crystal  symmetry  case  method  remark  calculated bandgap [eV]  lab value
Pb4GeTe5  R-3m  -  DFT-HSE06  -  1.02  -
MgS2  Pa-3  -  DFT (LDA)  -  2.24  -
MnCo2Ge  Fm-3m  +3% biaxial strain in the (001) plane, other dimensions held  DFT-HSE06  -  0.00  unstrained MnCo2Ge (L21 Heusler, Fm-3m): band gap 0 eV (metallic, no gap)
Au6InAl  No. 123  in the unit cell of Pt6InAl  DFT-HSE06  -  0.00  -
UPdIn  No. 189  -  BEEF-vdW  -  0.00  band gap 0 eV (ZrNiAl type, a metal, no gap)
Mg2Pb2SSe3  No. 156  -  PBEsol+D3(BJ)  -  1.39  -
Si2CP4  Aea2  +1.8% shear strain between [010] and [100]  sX-LDA  -  0.20  -
TiTeSe2  No. 6  -  HSE06+D3(BJ)  -  0.00  -
Nb2NiPt  No. 10  -  SCAN+rVV10  -  0.00  -
C26H10N4  No. 2  8 GPa  HSE06+D3(BJ)  doubtful: differences from other cells or methods may come from unequal k-meshes, smearings or other settings  0.76  -
PdPbBr6  R-3m  on the lattice of PdPbCl6  BEEF-vdW  doubtful: it relaxed to a cell whose proportions differ from the given one's by over 8%  0.04  -
TiB12  No. 225  in the unit cell of HfB12  DFT-HSE06  -  0.00  -
In8Al2P8BiSb  No. 6  -  HSE12s  -  0.57  -
In3GaSbAs3  No. 160  4 GPa  DFT-HSE06  -  0.72  -
MnAuNiAl  Pmmm  -  DFT-PBEsol  not the ground state  0.00  -
FePd2Ni  I4/mmm  -  BLYP  -  0.00  -
C7H8O2S  No. 2  -  DD-r2SCANH+SOC  -  5.35  -
VCoGe2  No. 129  +1% biaxial (001) strain at constant perpendicular cell length  HISS  -  0.00  -
CoSnTe  No. 14  in the unit cell of RhSnTe  sX-LDA  doubtful: the gap is so narrow that the bands may be crossed or inverted  0.03  -
cubic Ag3PO4  -  (001) plane strained biaxially by +2.25%  PBE0  -  2.48  -
C6H14F2N2O10Sn2  No. 2  -  DFT-HSE06  -  4.05  -
Zr4PbCdC2  No. 187  -  DFT (LDA)  -  0.00  -
Mo2Co  No. 140  -2.25% strain applied along the [110] axis  DFT-HSE06  -  0.00  -
AuIn3As2S2  No. 115  in the unit cell of AgIn3As2S2  DFT-HSE06  -  0.19  -